Computed values

NbWB$_2$ (space group #1), P1 chemical order, 55% hetero-pairs
functional: PET-OMAD-S (machine-learned potential)
atomic volume: 10.7 Å³/atom

Pt4Rh (space group I4/m)
functional: optPBE-vdW
atomic volume: 15.5 Å³/atom

ordered In$_2$S$_{1.5}$SeTe$_{0.5}$ (space group #8)
functional: rev-vdW-DF2
atomic volume: 25.5 Å³/atom

HfRhP (space group #62), (001) in-plane biaxial strain of -1.5%
functional: HSE03
atomic volume: 14.6 Å³/atom

tetragonal CHN, at p = 1 GPa
functional: HSE06+D3
atomic volume: 12.3 Å³/atom

VNiCoGa (space group #216)
functional: r2SCAN
atomic volume: 12.0 Å³/atom

Au$_6$CdBi (space group #25)
functional: MS-PBEl
atomic volume: 18.9 Å³/atom

InGa5B2As8 (space group R3m)
functional: GFN1-xTB (tight binding)
atomic volume: 21.3 Å³/atom

FeTi$_2$Ga$_2$ (space group #127), (001) in-plane biaxial strain of -3%
functional: PET-OMat-S (machine-learned potential)
atomic volume: 14.6 Å³/atom

Hf$_2$Rh (space group #139)
functional: BEEF-vdW
atomic volume: 18.9 Å³/atom

Mg$_2$GeO$_4$ (space group #122)
functional: MACE-MPA-0 (machine-learned potential)
atomic volume: 12.6 Å³/atom
measured: Mg2GeO4 (Fd-3m): volume = 10.01 Å³/atom (diffraction)

CoCuAl$_6$ (space group #187)
functional: r2SCAN
atomic volume: 14.4 Å³/atom